Calculated properties

According to EV93, C26H10N4 (space group P-1) (at 4 gigapascals) has a computed E_g of 0.50 eV.
At the DFT-HSE06 level, MgV2ZrO6 (space group R3) (without spin polarization) shows a computed E_g of 0.27 eV.
At the r2SCAN+rVV10 level, NbSn2SSe5 (space group P3m1) shows a computed E_g of 0.00 eV.
At the B3PW91 level, Cu6SnMoS8 (space group F-43m) (+5.4% shear strain between [110] and [001]) shows a computed E_g of 2.05 eV.
According to DFT-HSE06, CaZnAsH (space group R-3m) has a computed E_g of 1.52 eV.
At the TPSS level, Mg2CoSn (space group P63/mmc) (-0.5% biaxial strain in the (0001) plane) shows a computed E_g of 0.00 eV.
According to TASK, Mn2AlB2 MAB phase (space group Cmmm) ((001) in-plane biaxial strain of +2.4%) has a computed E_g of 0.00 eV. Experiment gives unstrained Mn2AlB2 (Cmmm) a band gap of 0 eV (metallic, no gap).
At the DFT (LDA) level, SrMoFeP2 (space group I-4m2) (remark: doubtful: it relaxed to a cell whose proportions differ from the given one's by over 8%) shows a computed E_g of 0.00 eV.